Computed values

Sr$_2$ZnO$_2$I$_2$ in C2/m, monoclinic by MACE-MPA-0 (machine-learned potential) → mean atomic volume 25.3 Å³ per atom
nickel in Fm$\bar{3}$m, cubic by LDA (VWN) → average DOS within approximately ±0.2 eV of the Fermi level 1.719 states/eV per atom, average Fermi velocity 2.779 10⁵ m/s, spin polarisation in the vicinity of the Fermi level -79.44 %, max. atomic spin moment m$_s$ 0.609 μB; vs expt.: ordered moment = 0.62 μB (for Ni, neutron scattering)
CrRh$_3$ in Pm$\bar{3}$m, cubic, tetrahedral spin order by hybrid DFT (HSE06) → average DOS within approximately ±0.4 eV of the Fermi level 0.718 states/eV per atom, max. atomic spin moment m$_s$ 2.947 μB
UV$_2$ in P6/mmm, hexagonal by DFT (r2SCAN) → calculated energy band gap 0.00 eV
Hf$_2$TaSi$_2$Ge in Cmmm, orthorhombic by DFT (LDA) → average DOS within approximately ±0.2 eV of the Fermi level 0.482 states/eV per atom
Ag2B2S3Se in C2, C2 order with 54% unlike pairs by RPA@r²SCAN (remark: doubtful: a label or description may not fit the structure that was computed) → total energy minus that of the C2 configuration in which 46% of pairs are unlike -0.168 meV atom⁻¹
BeAu$_2$F$_4$ in I$\bar{4}$2m, tetragonal by r²SCAN+D3(BJ) (remark: doubtful: it includes the strain energy of another functional's geometry) → ΔE$_f$ -1.62 eV per atom
bilayer strontium ruthenate in I4/mmm, tetragonal by AM05 → net magnetization 0.24 Bohr magnetons per atom
NpGa$_3$ in P4/mmm, tetragonal, under uniaxial strain of +1.5% in the [110] direction by DFT (r2SCAN) (remark: not the ground state) → calculated energy band gap 0.00 eV
Co$_3$GaAl$_2$ in I4/mmm, tetragonal, ordered, space group I4/mmm, 56% unlike pairs by SevenNet-0 (machine-learned potential) → mean atomic volume 11.7 Å³ per atom
Zr$_3$Ni$_4$Ge$_2$Si$_2$ in Immm, orthorhombic, (010) biaxial strain, ε = +1% by PET-OMat-S (machine-learned potential) → mean atomic volume 14.9 Å³ per atom
Ge2H12B2N2 in P21/c by DFT (LDA) (remark: doubtful) → harmonic mean of the directional hole effective masses 2.159 m_e
CuGaBr4 in I-4 by optB88-vdW (remark: doubtful: it relaxed to a cell whose proportions differ from the given one's by over 8%) → calculated energy band gap 1.53 eV
SO2Cl2 in Fdd2 by r²SCAN+D3(BJ) → a-axis lattice constant 10.03 Å, unit-cell parameter b 14.56 Å, lattice constant c 5.661 Å, density 2.168 g/cm3, mean NN distance 1.653 Å
Zr$_4$MoN$_4$ in I4/m, tetragonal by MS-PBEl → calculated energy band gap 0.00 eV
HfCrNb$_2$C$_4$ in C2/m, monoclinic by DFT (r2SCAN) → average DOS within approximately ±0.2 eV of the Fermi level 0.241 states/eV per atom, spin polarisation in the vicinity of the Fermi level -23.53 %, max. atomic spin moment m$_s$ 2.431 μB
CaRuPb2O6 in R-3, +4.5% uniaxial strain along [1-100] by DFT (r2SCAN) → lattice constant c 13.46 Å, density 7.725 g/cm3, mean NN distance 2.066 Å, shortest O–neighbor distance in the first coordination shell 1.912 Å, maximum distance from O to its first-shell neighbors 1.950 Å, ⟨ε$_⊥$⟩ -1.362 %
Hf$_3$Zr$_3$PtSb$_2$ in P$\bar{6}$2m, hexagonal by hybrid DFT (HSE06) (remark: doubtful: it includes the strain energy of another functional's geometry) → ΔE$_f$ -0.84 eV per atom
PtAg$_3$ in Pm$\bar{3}$m, cubic by r²SCAN+SOC → ΔE$_f$ 0.00 eV per atom
Mo$_2$Al$_3$ in I4/mmm, tetragonal, (001) biaxial strain, ε = +1.2% by HISS → mean atomic volume 15.3 Å³ per atom
C$_4$H$_{12}$Br$_4$CuN$_2$ in C2/c, monoclinic, under an applied pressure of 3 GPa by HSE06+D3 → a-axis lattice constant 10.42 Å, unit-cell parameter b 6.536 Å, lattice constant c 15.40 Å, density 3.171 g/cm3, mean NN distance 1.351 Å, shortest N–neighbor distance in the first coordination shell 1.031 Å
Cu$_5$PtNi$_2$ in I4/mmm, tetragonal by SevenNet-l3i5 (machine-learned potential) → shear modulus (VRH average) 55.02 GPa, Young's modulus (Voigt–Reuss–Hill average) 148.9 GPa, elastic stiffness constant C$_{11}$ 222.8 GPa, elastic stiffness constant C$_{12}$ 147.3 GPa, elastic stiffness constant C$_{13}$ 150.1 GPa, elastic stiffness constant C$_{33}$ 191.7 GPa
Na$_2$AlFeO$_4$ in P2/m, monoclinic by DFT (r2SCAN) → mean atomic volume 9.9 Å³ per atom
SnSi$_2$ in P3m1, trigonal by DFT-PBEsol → mean atomic volume 24.5 Å³ per atom
TiPd in P4/nmm, tetragonal by OFR2 → mean atomic volume 15.5 Å³ per atom; vs expt.: TiPd (Pm-3m): volume = 16.08 Å³/atom (diffraction)
C₆H₁₂AgN₂O₈ in P-1, under an applied pressure of 2 GPa by r²SCAN+SOC (remark: doubtful: the average over energy may be far from the value at the Fermi level itself, and can even change the other way) → average DOS within approximately ±0.4 eV of the Fermi level 0.097 states/eV per atom
Hf2Co2SiGe3 in Amm2 by r²SCAN+rVV10 → mean atomic volume 15.2 Å³ per atom
Mn$_2$In$_3$ in P4/m, tetragonal by DFT (r2SCAN) (remark: not the ground state) → average DOS within approximately ±0.2 eV of the Fermi level 0.512 states/eV per atom, spin polarisation in the vicinity of the Fermi level -29.79 %, max. atomic spin moment m$_s$ 4.213 μB
Al8GaSi in P1 by hybrid DFT (HSE06) → calculated energy band gap 0.00 eV
V$_5$MnFe$_4$ in P4/mmm, tetragonal, (001) biaxial strain, ε = +1.5% by DFT-PBEsol → a-axis lattice constant 2.880 Å, lattice constant c 13.93 Å, density 7.658 g/cm3, mean NN distance 2.464 Å, shortest Fe–neighbor distance in the first coordination shell 2.462 Å, maximum distance from Fe to its first-shell neighbors 2.477 Å
MgMn₃SeSTe₂ in Cm, #8 by hybrid DFT (HSE06) → density 4.058 g/cm3, mean NN distance 2.569 Å, a-axis lattice constant 14.31 Å, unit-cell parameter b 4.319 Å, lattice constant c 7.482 Å, lattice parameter β (conventional cell) 100.5 deg
Sc$_2$Ir$_3$In$_2$ in R3m, rhombohedral by optB88-vdW (remark: doubtful: it includes the strain energy of another functional's geometry) → ΔE$_f$ -0.59 eV per atom